Calculated properties

- Mg$_2$SeCl$_2$ in P$\bar{3}$m1, no. 164: RS-DDH calculated smallest direct gap 4.925 eV
- Ag3PS4 in Pmn21, +1% biaxial strain in the (100) plane, other dimensions held: HISS calculated smallest direct gap 2.730 eV; vs lab value: unstrained Ag3PS4 (Pmn21): band gap = 2.43 eV (powder, diffuse reflectance)
- ordered Sr$_{0.5}$Ca$_{0.5}$O in R$\bar{3}$m, no. 166: GW (G0W0@r²SCAN) calculated smallest direct gap 5.715 eV
- SrZnSi$_2$N$_4$ in I$\bar{4}$, no. 82, on the lattice of CaZnSi2N4: HSE12s calculated smallest direct gap 4.001 eV
- MgCu2Se2 in P-3m1: GW (G0W0@HSE06) calculated smallest direct gap 1.552 eV
- Al$_3$P$_2$As in Imm2, no. 44, at 2 GPa: DD-r²SCANH calculated smallest direct gap 2.458 eV
- Al$_3$BP$_4$ in Pmm2, no. 25: HSE06 calculated smallest direct gap 1.706 eV
- rock-salt SrO in Fm-3m, +2.25% uniaxial strain along [001]: SCAN calculated smallest direct gap 3.835 eV; vs lab value: unstrained SrO (NaCl structure, Fm-3m): smallest direct gap = 5.79 eV (2 K, at X)